Calculated properties

TaMoS₄ [#187], (0001) in-plane biaxial strain of +1.2% | PBE+D3(BJ) | mean atomic volume 18.4 Å^3/atom
CaCdSn [#189] | LDA | a-axis length 7.477 Å | c 4.570 Å | density 6.107 g/cm3 | average nearest-neighbor distance 2.975 Å [measured: a = 7.627, c = 4.7 Å (single crystal, powder XRD)]
Al₄Se₃S [#8], lattice parameters set to Ga₄Se₃S values | LDA | hole eff. mass (directional harmonic avg.) 0.379 m0
PbSnO2 [Pma2], -1% biaxial strain in the (001) plane | rev-vdW-DF2 | distance from Sn to its farthest first-shell neighbor 2.392 Å | perpendicular strain ε⊥ along the (001) normal 0.390 %